r2SCAN meta-GGA run on platinum copper silicide (Pt₅CuSi) [P4/mmm, tetragonal], constrained to the Pt₅AgSi lattice finished: elastic stiffness c33 = 237.2 GPa, elastic stiffness c44 = 59.80 GPa, isotropic Poisson ratio (VRH) = 0.348, polycrystalline longitudinal elastic wave velocity vl = 4.044 km s⁻¹, polycrystalline transverse sound velocity = 1.953 km s⁻¹, ΘD (elastic) = 261.4 K
HSE12 run on NbAs [Pnma], on the lattice of MoAs finished: calculated band gap Eg = 0.0 eV; vs measured: unstrained NbAs (I41md): band gap 0 eV (metallic, no gap)
HSE06 hybrid DFT run on intermetallic CrIn [Fd-3m, cubic] finished: total magnetic moment per atom = 0.0 μB/atom
optB88-vdW run on AgIn5 [Cmmm] (remark: doubtful: it includes the strain energy of another functional's geometry) finished: formation energy = 0.1 eV per atom